Crystal, Symmetry, System, Method, Remark, Result, experiment
BaMgAu2, R-3m, -, PET-OMat-S (machine-learned potential), -, volume per atom 27.7 Å^3/atom, -
TlGa3Al2As6, P3m1, -, DFT (r2SCAN), doubtful: the gap is so narrow that the bands may be inverted, conduction-band effective mass 0.04 mₑ, -
Cu2CdGeS2Te2, Fmm2, -, SevenNet-l3i5 (machine-learned potential), without LO-TO splitting, highest Γ-point phonon frequency 284 cm⁻¹, -
Sn2MoSiO6, R3, -, vdW-DF-cx, -, calculated band gap 0.00 eV, -
In4AlN2As3, R3m, -, DFT-PBEsol, -, volume per atom 21.5 Å^3/atom, -
CsNaHgSe2, I-4m2, on the lattice of CsNaHgTe2, DFT (r2SCAN), -, softest optical mode frequency at q = 0 (negative if unstable) 11.13 cm⁻¹, -
ordered ScNbSn0.75Ge0.25, I4mm, -, r²SCAN+SOC, -, volume per atom 21.0 Å^3/atom, -
PbGa2S2Se2, Cccm, -, HSE12, -, conduction-band effective mass 0.38 mₑ, -
Co3Ga2Ge, Cmmm, +2.4% shear strain between [100] and [001], hybrid DFT (HSE06), -, density of states within about 0.2 eV of the Fermi energy 0.279 states/eV per atom; spin polarization near the Fermi level -5.01 %; maximum site-projected spin moment 1.033 μB; E(ε) − E(0) 1.761 meV/atom; tangential stress 1.917 GPa, -
YSc2Pd3, P4/mmm, -, PET-OMat-S (machine-learned potential), -, bulk modulus K 101 GPa, -
BaLaScHfO6, R3, -, r²SCAN+D3(BJ), doubtful: the cell and its end members may not have kept one structure, BaLa2HfO6–BaSc2HfO6 mixing energy (R3 endmembers as reference) -12.01 meV/atom, -
VWMoSi6, Fmm2, -, DFT (r2SCAN), -, ρ_calc 7.010 g/cm^3; average nearest-neighbour interatomic distance 2.571 Å; unit-cell parameter a 4.500 Å; lattice parameter b 7.794 Å; unit-cell parameter c 13.49 Å; average of the 10 shortest interatomic distances from the V site 2.584 Å, -
AlN (aluminum nitride), -, -, DD-RSH-CAM, -, calculated band gap 6.51 eV, "band gap 6.2 eV (wurtzite, 300 K, direct)"
K3ScCl6, R-3, +2.4% uniaxial strain along [0001], mTASK, -, calculated lowest direct band-gap energy E_dir 5.902 eV, -
monoclinic gallium(III) sulfide, -, -, DFT (r2SCAN), -, unit-cell parameter a 11.26 Å; lattice parameter b 6.458 Å; unit-cell parameter c 7.060 Å; ρ_calc 3.561 g/cm^3; β angle of the conventional unit cell 121.1 °; longest Ga–X distance (X = first-shell neighbor) 2.334 Å, "a = 11.121, b = 6.409, c = 7.012 Å (powder, synchrotron X-ray diffraction, on the paper's own axes), density 3.77 g/cm³ (monoclinic, wurtzite superstructure)"
ordered In0.75Ga0.25As, Pmm2, -, r²SCAN+D3(BJ)-ATM, -, volume per atom 26.7 Å^3/atom, -